At the r2SCAN level, Hf1 Si1 (space group Fm-3m) shows a volume per atom of 19.1 Å³/atom. In experiments on Hf1 Si1 (Pnma), the volume is 16.97 Å³/atom (diffraction).
At the r2SCAN level, Li1 Mn2 Ni9 (space group P4/mmm) shows a volume per atom of 10.9 Å³/atom.
At the HSE06 level, Mg3 O8 Ta2 (space group I41/a) shows a volume per atom of 11.4 Å³/atom.
According to HSEsol, Cd2 Hg1 S3 (space group Cc) has a volume per atom of 24.8 Å³/atom.
According to HSE06, Ga1 N2 Sc1 (space group Pmc21) has a volume per atom of 12.8 Å³/atom.
According to r2SCAN, Ir1 Pr2 Ru1 Si2 (space group P-4m2) has a volume per atom of 20.8 Å³/atom.
At the r2SCAN+rVV10 level, La5AsSe4 (space group I4/mmm) shows a volume per atom of 28.4 Å³/atom.
At the r2SCAN+D4 level, I3 La4 P2 (space group P-3m1) shows a volume per atom of 33.7 Å³/atom.
According to r2SCAN, CaPdZn (space group Imma) has a volume per atom of 18.8 Å³/atom.
According to r2SCAN, Ga9 La2 Ru3 (space group Cmcm) has a volume per atom of 17.6 Å³/atom.
According to r2SCAN+rVV10, K4 Mo1 Na4 O24 W7 (space group P4mm) has a volume per atom of 11.8 Å³/atom.
At the r2SCAN level, Ag4 Cd1 Ge2 S7 (space group Cc) shows a volume per atom of 22.7 Å³/atom. When it is measured, the volume is 22.37 Å³/atom (diffraction).
At the r2SCAN+U level, F5 Mo1 Sn1 (space group C2/c) shows a volume per atom of 15.2 Å³/atom.
At the r2SCAN0 level, Ge1 O28 Si7 Y8 (space group Cm) shows a volume per atom of 13.0 Å³/atom.
At the r2SCAN+rVV10 level, alpha-CdSO4 shows a volume per atom of 12.0 Å³/atom. Measurements on it find a volume of 12.12 Å³/atom (diffraction).
According to r2SCAN+rVV10, Dy3 Se4 (space group I-43d) has a volume per atom of 22.8 Å³/atom.